2H-silicon carbide(10-10), 13.3 Å thick hydrogen-passivated film by PBE0@PBE -> calculated band gap 4.21 eV [experiment: bulk SiC (2H, P63mc): band gap = 3.2 eV]
rhombohedral CdCs2O6SSe [R3m] by PBEsol -> G_VRH 18.36 GPa, E_Hill 47.60 GPa, highest zone-center phonon frequency of the computed cell 900.1 1/cm, ΔE_mix vs. R-3m Cs2CdSe2O6 and R-3m Cs2CdS2O6 1.956 meV per atom, VRH Poisson's ratio 0.296, polycrystalline longitudinal sound velocity 3.589 km/s
trigonal ordered CdS0.5Se0.5(11-20) [P3m1], 8.6 Å thin film by revTPSS -> EA 4.19 eV
orthorhombic MoNbSi8W2 [Cmmm] by r²SCAN+rVV10 (remark: doubtful: the average over energy may be far from the value at the Fermi level itself, and can even change the other way) -> density of states within about 0.4 eV of the Fermi energy 0.222 states/eV per atom
magnesium metagermanate ilmenite(10-11), 8.2 Å thin film by PBE -> surface formation energy 1.56 J/m^2
monoclinic GePd5Pt3Si7 [Pm] by PBE -> density of states within about 0.4 eV of the Fermi energy 0.279 states/eV per atom
MnP-type nickel monosilicide(001) [Pnma], 8.4 Å thin film by PBE -> vacuum work function 4.45 eV [experiment: NiSi (Pnma): work function = 4.7 eV]
CsCl (cesium chloride), (001) thin film, thickness of about 14 Å, with substitution of the outermost Cs by Tl by optB88-vdW -> ionisation energy 6.36 eV
Ge2SSe [Pmn21], Cl substituting for S, 25% Cl by WC -> calculated largest gap near EF 0.304 eV, calculated energy separation between the highest filled and lowest empty states 0.000 eV [experiment: undoped Ge2SSe (alloy, Pnma): band gap = 1.28 eV (optical absorption)]
rock-salt magnesium sulfide(110), 7.3 Å thin film by PW91 -> EA 3.41 eV
Al3PAs2 [I-4m2], (100) surface, 8.0 Å film by HSE06@PBE -> calculated smallest valence-to-conduction band gap at the same k-point 2.408 eV
D023 ZrAl3 [I4/mmm] by AM05 -> average volume per atom 17.0 A^3/atom [experiment: volume = 17.26 Å³/atom (diffraction)]
tetragonal GeSi11 [P-4m2], B_Si center (site 4 of 6), B doping level: 4.55% by PBEsol -> calculated largest gap near EF 0.259 eV, calculated energy separation between the highest filled and lowest empty states 0.000 eV
scandium aluminate perovskite by MACE-MPA-0 (machine-learned potential) -> ΔEf -3.42 eV per atom
trigonal CuRb5Se3 [P31m], Te_Se center, substitution level 1/9 by r2SCAN -> energy of substitution 0.23 eV
tetragonal CaGaN(100) [P4/nmm], 5.3 Å thin film by PBEsol (remark: doubtful) -> density of states within about 0.2 eV of the Fermi energy 0.110 states/eV per atom
orthorhombic ordered Sn0.25Si0.75 [Fmm2] by PBE -> Debye temperature from elastic constants 374.7 K
monoclinic B2FeNi(010) [P21/m], 9.1 Å thin film by PBEsol (remark: doubtful) -> surface formation energy 3.31 J/m^2
trigonal AlGa2P3(11-20) [P3m1], 3.9 Å thin film by PBE (remark: doubtful: it includes the strain energy of another functional's geometry) -> surface formation energy 0.62 J/m^2
beta-molybdenum monoboride(001), 7.7 Å thin film by PW91 -> vacuum work function 4.14 eV
tetragonal Ir2Si2Y(100) [I4/mmm], 8.0 Å thin film by r2SCAN -> surface formation energy 2.25 J/m^2
hexagonal gallium(II) sulfide, isolated sheet, layer count 4 by PBE+D3(BJ) -> energy of cleavage 0.31 J/m^2
orthorhombic MoO3S6W2 [Cmmm] by PET-MAD-S 1.6 (machine-learned potential) (remark: doubtful: the cell and its end members may not have kept one structure) -> ΔE_mix vs. Cmmm W2MoO9 and Cmmm W2MoS9 4.407 meV per atom
rhombohedral Ca2N (dicalcium nitride) [R-3m] by r2SCAN -> average volume per atom 24.1 A^3/atom [experiment: volume = 24.02 Å³/atom (298 K, diffraction)]